First-principles data

crystal & symmetry & theory & G [GPa] & tensile modulus [GPa] & expt. \\
\hline
scheelite WSrO$_{4}$ & I4$_{1}$/a & r2SCAN & 35 & 92 & - \\
ReLiO$_{3}$ & P2/c & r2SCAN & 82 & 206 & - \\
VCrN$_{2}$ & P6$_{3}$/mmc & r2SCAN & 232 & 552 & - \\
Heusler SnPd$_{2}$Sc & Fm$\bar{3}$m & r2SCAN & 38 & 105 & - \\
AlCu$_{2}$S$_{3}$ & Cc & r2SCAN & 29 & 79 & - \\
Ga$_{3}$Hg$_{2}$La & Cmcm & r2SCAN & 12 & 34 & - \\
NaBiTe2 & R-3m & r2SCAN+rVV10 & 19 & 48 & - \\
Al$_{2}$GaSe$_{3}$ & C2/m & r2SCAN+D4 & 15 & 37 & - \\
Co$_{4}$SiP$_{3}$ & Pm & r2SCAN & 128 & 320 & - \\
Fe$_{6}$Mn$_{6}$Zn$_{11}$O$_{32}$ & R32 & r2SCAN+U & 70 & 185 & - \\
cinnabar-type HgSe & P3$_{1}$21 & r2SCAN+rVV10 & 14 & 36 & HgSe (F-43m): shear modulus 14.8 GPa (isotropic average of measured elastic constants) \\
V3Fe & Fm-3m & r2SCAN & 68 & 175 & - \\
W$_{2}$Ti$_{2}$N$_{3}$ & I4/mmm & r2SCAN & 193 & 484 & - \\
AlZnSbTe & R3m & r2SCAN & 29 & 73 & - \\
In$_{4}$Se$_{3}$S$_{3}$ & I4$_{1}$md & r2SCAN & 17 & 45 & - \\
Mg3Zn2O5 & C2/m & r2SCAN & 106 & 265 & - \\
3R-AlCuO$_{2}$ & - & PBEsol & 83 & 217 & - \\
AlFeN$_{2}$ & Pna2$_{1}$ & r2SCAN & 89 & 231 & - \\
RbGdHfO4 & P-421m & r2SCAN & 43 & 112 & - \\
NiRu & Pmmn & r2SCAN & 143 & 363 & - \\
HfPt2CdAs2 & I-42d & r2SCAN & 29 & 81 & - \\
Be$_{4}$Li$_{4}$Sb$_{3}$As & I$\bar{4}$2m & r2SCAN & 55 & 127 & - \\
TaTi$_{2}$N$_{3}$ & P6$_{3}$/mmc & r2SCAN & 212 & 520 & - \\
K7La5H2O10 & P-3m1 & r2SCAN & 33 & 84 & - \\